PtTi2V (P42/mmc, tetragonal) was studied in r²SCAN (remark: metallic, and in good metals electrons carry most of the heat), where its ratio of bulk to shear moduli (K/G) equals 1.90, its longitudinal acoustic velocity equals 5.43 km s⁻¹, its shear sound velocity equals 3.02 km s⁻¹, its average sound velocity equals 3.36 km s⁻¹, its Debye temp. equals 405 K and its minimum phonon thermal conductivity equals 1.0 W/(m K).

Within r²SCAN, Al16Hf6Os7 (Fm-3m, cubic) (remark: metallic, and in good metals electrons carry most of the heat) is found to have a ratio of bulk to shear moduli (K/G) of 2.30, a longitudinal acoustic velocity of 5.21 km s⁻¹, a shear sound velocity of 2.74 km s⁻¹, an average sound velocity of 3.06 km s⁻¹, a Debye temp. of 362 K and a minimum phonon thermal conductivity of 0.94 W/(m K).

P6Rh7Sr2 (P-421m, tetragonal) was studied in r²SCAN (remark: metallic, and in good metals electrons carry most of the heat), where its ratio of bulk to shear moduli (K/G) equals 2.29, its longitudinal acoustic velocity equals 5.62 km s⁻¹, its shear sound velocity equals 2.95 km s⁻¹, its average sound velocity equals 3.30 km s⁻¹, its Debye temp. equals 383 K and its minimum phonon thermal conductivity equals 0.97 W/(m K).

Within r²SCAN, CuO (P42/mmc, tetragonal) is found to have a ratio of bulk to shear moduli (K/G) of 5.66, a longitudinal acoustic velocity of 5.80 km s⁻¹, a shear sound velocity of 2.19 km s⁻¹, an average sound velocity of 2.49 km s⁻¹, a Debye temp. of 336 K and a minimum phonon thermal conductivity of 1.2 W/(m K). In experiments on CuO (C2/c), the Debye temperature is 390 K (calorimetric, low-temperature heat capacity).

Ti4Fe (I4/m) was studied in r²SCAN (remark: metallic, and in good metals electrons carry most of the heat), where its ratio of bulk to shear moduli (K/G) equals 2.40, its longitudinal acoustic velocity equals 5.81 km s⁻¹, its shear sound velocity equals 3.01 km s⁻¹, its average sound velocity equals 3.37 km s⁻¹, its Debye temp. equals 402 K and its minimum phonon thermal conductivity equals 1.1 W/(m K).

F6InY (Fm-3m, cubic) was studied in r²SCAN, where its ratio of bulk to shear moduli (K/G) equals 2.60, its longitudinal acoustic velocity equals 6.15 km s⁻¹, its shear sound velocity equals 3.10 km s⁻¹, its average sound velocity equals 3.48 km s⁻¹, its Debye temp. equals 387 K and its minimum phonon thermal conductivity equals 0.96 W/(m K).

Within r2SCAN+rVV10, C8H24Cl2N4 (P21/c, monoclinic) is found to have a ratio of bulk to shear moduli (K/G) of 2.16, a longitudinal acoustic velocity of 3.97 km s⁻¹, a shear sound velocity of 2.12 km s⁻¹, an average sound velocity of 2.37 km s⁻¹, a Debye temp. of 346 K and a minimum phonon thermal conductivity of 1.1 W/(m K).

Ca10O24P6Se (P-3, trigonal) was studied in r²SCAN, where its ratio of bulk to shear moduli (K/G) equals 1.96, its longitudinal acoustic velocity equals 6.76 km s⁻¹, its shear sound velocity equals 3.72 km s⁻¹, its average sound velocity equals 4.15 km s⁻¹, its Debye temp. equals 525 K and its minimum phonon thermal conductivity equals 1.4 W/(m K).

Ag2ZrTe3 (C2/m) was studied in r2SCAN+rVV10, where its ratio of bulk to shear moduli (K/G) equals 2.28, its longitudinal acoustic velocity equals 3.07 km s⁻¹, its shear sound velocity equals 1.62 km s⁻¹, its average sound velocity equals 1.81 km s⁻¹, its Debye temp. equals 178 K and its minimum phonon thermal conductivity equals 0.38 W/(m K).

Within r²SCAN, Pd4Pt5In4 (I4/m) (remark: metallic, and in good metals electrons carry most of the heat) is found to have a ratio of bulk to shear moduli (K/G) of 3.75, a longitudinal acoustic velocity of 4.05 km s⁻¹, a shear sound velocity of 1.80 km s⁻¹, an average sound velocity of 2.03 km s⁻¹, a Debye temp. of 237 K and a minimum phonon thermal conductivity of 0.66 W/(m K).

Ge2Pd5 (C2/c, monoclinic) was studied in r²SCAN (remark: metallic, and in good metals electrons carry most of the heat), where its ratio of bulk to shear moduli (K/G) equals 5.92, its longitudinal acoustic velocity equals 4.10 km s⁻¹, its shear sound velocity equals 1.52 km s⁻¹, its average sound velocity equals 1.73 km s⁻¹, its Debye temp. equals 207 K and its minimum phonon thermal conductivity equals 0.64 W/(m K).

Within r2SCAN+rVV10, C13H9BF2N2S (Cc, monoclinic) is found to have a ratio of bulk to shear moduli (K/G) of 2.03, a longitudinal acoustic velocity of 3.37 km s⁻¹, a shear sound velocity of 1.84 km s⁻¹, an average sound velocity of 2.05 km s⁻¹, a Debye temp. of 281 K and a minimum phonon thermal conductivity of 0.83 W/(m K).

Within r²SCAN, Ni3Pd5 (P4/mmm) (remark: metallic, and in good metals electrons carry most of the heat) is found to have a ratio of bulk to shear moduli (K/G) of 2.61, a longitudinal acoustic velocity of 5.10 km s⁻¹, a shear sound velocity of 2.57 km s⁻¹, an average sound velocity of 2.88 km s⁻¹, a Debye temp. of 360 K and a minimum phonon thermal conductivity of 1.0 W/(m K).

N2PtTi3 (P63/mmc, hexagonal) was studied in r²SCAN (remark: metallic, and in good metals electrons carry most of the heat), where its ratio of bulk to shear moduli (K/G) equals 2.14, its longitudinal acoustic velocity equals 6.77 km s⁻¹, its shear sound velocity equals 3.63 km s⁻¹, its average sound velocity equals 4.05 km s⁻¹, its Debye temp. equals 533 K and its minimum phonon thermal conductivity equals 1.5 W/(m K).

Within r²SCAN, FLiN8Si4Sr4 (P4nc, tetragonal) is found to have a ratio of bulk to shear moduli (K/G) of 1.49, a longitudinal acoustic velocity of 7.74 km s⁻¹, a shear sound velocity of 4.61 km s⁻¹, an average sound velocity of 5.10 km s⁻¹, a Debye temp. of 641 K and a minimum phonon thermal conductivity of 1.7 W/(m K).

Within r²SCAN, O8Sn3Sr2 (C2/m, monoclinic) is found to have a ratio of bulk to shear moduli (K/G) of 2.47, a longitudinal acoustic velocity of 5.59 km s⁻¹, a shear sound velocity of 2.87 km s⁻¹, an average sound velocity of 3.21 km s⁻¹, a Debye temp. of 388 K and a minimum phonon thermal conductivity of 1.0 W/(m K).